DFT results

Cu2Mg2Sr3As4 (space group P-3m1) by HSE06 -> formation energy -1.0 eV per atom
Heusler AlCo2Nb (space group Fm-3m) by HSE06 (remark: without LO-TO splitting) -> highest phonon wavenumber at q = 0 (without LO–TO splitting) 315 cm⁻¹
Pb3Cu2GeAs6 (space group P1) by optB86b-vdW (remark: doubtful: it includes the strain energy of another functional's geometry) -> ΔE_mix vs. Cc CuGe2As3 and Cc CuPb2As3 9.767 meV atom⁻¹
GeSi2 (space group I-4m2), -3% biaxial strain in the (001) plane by Tersoff (force field) -> cell volume per atom 20 Å³ per atom
Mo2W (space group Fmmm) by PBEsol -> cell volume per atom 15 Å³ per atom
Mn2CoAl (space group F-43m), +0.5% uniaxial strain along [001] by HLE17 -> highest spin magnetic moment among all atomic sites 3.759 μB
Sc2Ba2O5 (space group C2/m) by PBEsol -> min. optical phonon freq. at Γ (imag. as negative) 84.18 cm⁻¹, one-third of the trace of the high-frequency dielectric tensor 4.228, n∞ (orientational average) 2.056
AgYSrTe3 (space group Cmcm) by PBEsol -> incompressibility 41 GPa
LiKO (space group P4/nmm) by PBEsol (remark: doubtful) -> directionally averaged hole effective mass (harmonic mean) 1.970 m₀
Co2IrNb (space group P4/mmm), +1.6% biaxial strain in the (110) plane by PET-OMat-S (machine-learned potential) -> E(ε) − E(0) 10.20 meV atom⁻¹, direction-averaged in-plane stress σip (positive for tension) 7.558 GPa
PbBr2 (space group Fm-3m) by PET-OMAD-S (machine-learned potential) -> cell volume per atom 32 Å³ per atom [expt.: PbBr2 (Pnma): volume = 30.34 Å³/atom (diffraction)]
Al4PAsSb2 (space group P-4m2) by HSE06 -> average electron effective mass 0.21 m₀
SbNbO4 (space group Cmc21), +1.6% biaxial strain in the (001) plane, other dimensions held by HSE06 -> mean distance to the closest neighbouring atom 1.944 angstrom, d_min(Sb–first shell) 2.006 angstrom, d_max from Sb to its first coordination shell 2.171 angstrom
ScMg4Sr (space group F-43m), +0.8% uniaxial strain along [110] by r2SCAN+D3(BJ) -> cell volume per atom 26 Å³ per atom
VCr7 (space group I4/mmm) by HSE03 -> calculated bandgap energy 0.0 eV
XeCl2 (space group I4/mmm) by HSE06+D3 (remark: without LO-TO splitting) -> highest phonon wavenumber at q = 0 (without LO–TO splitting) 559 cm⁻¹